BaTiP2 [R-3m, rhombohedral], lattice fixed to that of BaZrP2 by PET-OMat-S (machine-learned potential) => min. optical phonon freq. at Γ (imag. as negative) 82.66 cm⁻¹
AgPN2 [I-42d, tetragonal] by PBEsol => θD^el 546.5 K
Mo3Sn [Pm-3n], on the lattice of Mo3Al by r²SCAN => resistivity ρ at 300 K 12.5 μΩ-cm
zinc-blende MgSe [F-43m], +2.25% biaxial strain in the (111) plane by PET-MAD-S 1.6 (machine-learned potential) (remark: without LO-TO splitting) => highest phonon wavenumber at q = 0 (without LO–TO splitting) 268 cm⁻¹
ordered Ba0.5Ca0.5NbB4 [Immm, orthorhombic] by HSE06 => formation energy -0.40 eV per atom
ordered Zr0.5Ti0.5V5 [C2/m, monoclinic] by PET-OMat-S (machine-learned potential) => average volume per atom 14.5 Å³/atom
KLiBe2As2 [P-3m1] by PET-MAD-S 1.6 (machine-learned potential) => G_VRH 37.62 GPa, polycrystalline Young's modulus (Hill) 89.84 GPa, second-order elastic constant C11 154.0 GPa, second-order elastic constant C12 32.04 GPa, second-order elastic constant C13 12.21 GPa, second-order elastic constant C33 64.46 GPa
rhombohedral LiNbO3 [R3c, rhombohedral], biaxial ε∥ = -1%, (11-20) plane by evGW@r²SCAN => calculated minimum direct band gap 5.970 eV; vs experiment: unstrained LiNbO3 (R3c): smallest direct gap 4.12 eV (optical absorption)
LaSc3O6 [R3, rhombohedral] by r²SCAN+D3(BJ)-ATM => formation energy -3.83 eV per atom
beta-WB [Cmcm, orthorhombic], +1% strain along [001], no Poisson relaxation by HSE06 => N(E) within ~0.2 eV of EF 0.319 states/eV per atom, mean Fermi speed 7.684 10⁵ m/s
Ba3Ti2S7 [I4/mmm, tetragonal], at 1 gigapascals by HISS (remark: doubtful) => calculated band-gap energy 0.93 eV
ordered Mg0.25Cd0.25Zn0.5S [Cm, monoclinic] by BEEF-vdW => electron band mass 0.19 m_e